DFT results

r²SCAN gives CuInSeS (I212121) an ε_∞ (r2SCAN) of 10.75.
r²SCAN gives HgIn4P4S (R3m, no. 160) an ε_∞ (r2SCAN) of 9.57.
r²SCAN gives Nb9O21(AsO4) (C2) an ε_∞ (r2SCAN) of 5.01.
r²SCAN gives eulytite (Bi4Si3O12) an ε_∞ (r2SCAN) of 3.93.
r²SCAN predicts that ordered MgSe0.2S0.8 (I4/mmm, no. 139) has an ε_∞ (r2SCAN) of 5.06.
r²SCAN gives GaTiTaO6 (Pna21, no. 33) an ε_∞ (r2SCAN) of 5.17.
r²SCAN predicts that orthorhombic CaTa2O6 has an ε_∞ (r2SCAN) of 4.55.
r²SCAN gives cristobalite-type BPO4 (I-4, no. 82) an ε_∞ (r2SCAN) of 2.53. In the lab, it shows an electronic permittivity of 2.7 (tetragonal I-4, single crystal, in the basal plane, 300 K, FTIR reflectivity).